{"compound": "MoPd3", "space_group": "P63/mmc", "method": "r²SCAN", "density [g/cm³]": 11.60, "average nearest-neighbor distance [Å]": 2.696, "unit-cell parameter a [Å]": 5.474, "length of lattice vector c [Å]": 4.582, "avg. distance from Pd to its 12 NNs [Å]": 2.763}
{"compound": "Nb2PtS4Se2", "space_group": "P3m1", "method": "rVV10", "atomic volume [Å^3/atom]": 21.0}
{"compound": "Bi2GeO5", "space_group": "Cmc21", "system": "(100)-plane biaxial strain: +1.5%, cell clamped out of plane", "lab value": "Bi2GeO5 (orthorhombic, Cmc21): optical gap 3.35 eV (powder, nanostructure, from absorption edge near 370 nm, nanosheet microflowers, UV-vis diffuse reflectance)", "method": "r²SCAN", "calculated direct band gap [eV]": 3.030}
{"compound": "MnAu2Ga", "space_group": "Fm-3m", "system": "fixed MnCu2Ga cell", "method": "HSE06", "remark": "without LO-TO splitting", "highest Γ-point phonon frequency [cm^-1]": 262}
{"compound": "Ag10InSn", "space_group": "C2/m", "method": "r2SCAN+SOC", "density of states N(E) averaged over approximately EF ± 0.4 eV [states/eV per atom]": 0.264}
{"compound": "CsCuCdSe2", "space_group": "Cmme", "method": "r²SCAN", "atomic volume [Å^3/atom]": 30.0}
{"compound": "ordered LiNbSe1.5Te0.5", "space_group": "P3m1", "method": "MACE-MPA-0 (machine-learned potential)", "G_Hill [GPa]": 46.55, "Young's modulus (Voigt–Reuss–Hill average) [GPa]": 114.6, "elastic stiffness coefficient c11 [GPa]": 161.3, "elastic stiffness coefficient c12 [GPa]": 56.15, "elastic stiffness coefficient c13 [GPa]": 33.07, "elastic stiffness coefficient c33 [GPa]": 98.96}
{"compound": "Rb5NaSOTe", "space_group": "P4mm", "method": "HISS", "calculated VBM–CBM gap [eV]": 2.66}
{"compound": "ordered LaAs0.5Sb0.5", "space_group": "P4/mmm", "method": "LDA", "density of states N(E) averaged over approximately EF ± 0.2 eV [states/eV per atom]": 0.127}
{"compound": "ordered Sn0.5Ge0.5S0.25Se0.75", "space_group": "R3m", "system": "uniaxial ε_[11-20] = +1.5%, ε⊥ = 0", "method": "MACE-MPA-0 (machine-learned potential)", "lowest ω_opt(Γ) (< 0 if imaginary) [cm^-1]": 36.31}
{"compound": "beta-TaNO", "space_group": "P21/c", "system": "+1% biaxial strain in the (001) plane", "lab value": "unstrained TaNO (P21/c): highest zone-centre phonon 835 cm⁻¹ (powder, Raman at ambient conditions)", "method": "GGA-PBEsol", "remark": "without LO-TO splitting", "highest Γ-point phonon frequency [cm^-1]": 809}
{"compound": "half-Heusler ZrIrSb", "method": "PET-OMAD-S (machine-learned potential)", "remark": "without LO-TO splitting", "highest Γ-point phonon frequency [cm^-1]": 197}
{"compound": "ScGa2AlSb4", "space_group": "C2/m", "method": "HSE06", "density of states N(E) averaged over approximately EF ± 0.2 eV [states/eV per atom]": 0.351}
{"compound": "K2MgCl2I2", "space_group": "I4/mmm", "method": "r²SCAN", "E_f [eV atom⁻¹]": -1.96}
{"compound": "Ta6AlGe", "space_group": "Pm-3", "method": "GGA-PBEsol", "lowest ω_opt(Γ) (< 0 if imaginary) [cm^-1]": -47.46}
{"compound": "Sc2RuNi", "space_group": "Fm-3m", "method": "vdW-DF-C09", "remark": "without LO-TO splitting", "highest Γ-point phonon frequency [cm^-1]": 278}
{"compound": "CoNi5", "space_group": "P-6m2", "method": "PET-OMat-S (machine-learned potential)", "K0 [GPa]": 198}
{"compound": "BaAg2InSn", "space_group": "I-4m2", "method": "optB86b-vdW", "density of states N(E) averaged over approximately EF ± 0.2 eV [states/eV per atom]": 0.545}
{"compound": "TaNb2SiC4", "space_group": "P3m1", "system": "at p = 4.5 GPa", "method": "r²SCAN", "remark": "without LO-TO splitting", "highest Γ-point phonon frequency [cm^-1]": 745}
{"compound": "Na2YBiSe4", "space_group": "P2/m", "method": "GGA-PBEsol", "E_f [eV atom⁻¹]": -1.22}
{"compound": "CaAuP", "space_group": "P63/mmc", "method": "r²SCAN", "E_f [eV atom⁻¹]": -1.01}
{"compound": "TaWMoRh", "space_group": "P4mm", "method": "GGA-PBEsol", "elastic stiffness coefficient c13 [GPa]": 207.2, "elastic stiffness coefficient c33 [GPa]": 385.0, "elastic stiffness coefficient c44 [GPa]": 103.5, "intraband plasma frequency ωp (isotropic average) [eV]": 4.993, "Drude plasma frequency for light polarized in the basal plane [eV]": 5.050, "c-axis Drude plasma frequency [eV]": 4.879}
{"compound": "Cd3BeSeTe3", "space_group": "R3m", "method": "PET-OMAD-S (machine-learned potential)", "K0 [GPa]": 46}
{"compound": "ordered Ga0.5Al0.5N", "space_group": "P-4m2", "system": "at p = 5 GPa", "method": "HSE06", "calculated VBM–CBM gap [eV]": 4.27}
{"compound": "Hf2SnS2Se4", "space_group": "P3m1", "system": "-3% biaxial strain in the (0001) plane", "method": "HISS", "calculated VBM–CBM gap [eV]": 0.93}
{"compound": "VTaNbC3", "space_group": "P-3m1", "method": "PET-OMat-S (machine-learned potential)", "remark": "without LO-TO splitting", "highest Γ-point phonon frequency [cm^-1]": 668}
{"compound": "EuNiGe3", "space_group": "I4mm", "lab value": "band gap 0 eV (metallic, no gap)", "method": "HSE06", "calculated VBM–CBM gap [eV]": 0.00}
{"compound": "ordered NaAl0.5Ga0.5S2", "space_group": "I-4", "method": "r2SCAN+D3(BJ)", "remark": "without LO-TO splitting", "highest Γ-point phonon frequency [cm^-1]": 461}
{"compound": "lithium niobite (LiNbO2)", "system": "biaxial ε∥ = +2%, (10-10) plane", "lab value": "unstrained LiNbO2 (P63/mmc): volume 9.66 Å³/atom (diffraction)", "method": "PET-OMat-S+D3(BJ) (machine-learned potential)", "atomic volume [Å^3/atom]": 9.8}
{"compound": "In4N2PAs", "space_group": "Pm", "system": "+6.75% shear strain between [010] and [001]", "method": "LDA", "density of states N(E) averaged over approximately EF ± 0.2 eV [states/eV per atom]": 0.143, "energy difference ΔE with respect to the unstrained lattice [meV per atom]": 8.746, "shearing stress (τ) [GPa]": 1.993}
{"compound": "Hg3NI3", "space_group": "Pm", "method": "r²SCAN", "density [g/cm³]": 7.465, "average nearest-neighbor distance [Å]": 2.473, "unit-cell parameter a [Å]": 7.272, "unit-cell edge length b [Å]": 4.172, "length of lattice vector c [Å]": 7.311, "lattice parameter β (conventional cell) [degrees]": 92.10}
{"compound": "Pt5Au", "space_group": "P4/mmm", "system": "biaxial ε∥ = +2.4%, (001) plane", "method": "EAM (force field)", "energy difference ΔE with respect to the unstrained lattice [meV per atom]": 5.052, "avg. in-plane stress (+ = tension) [GPa]": 1.807}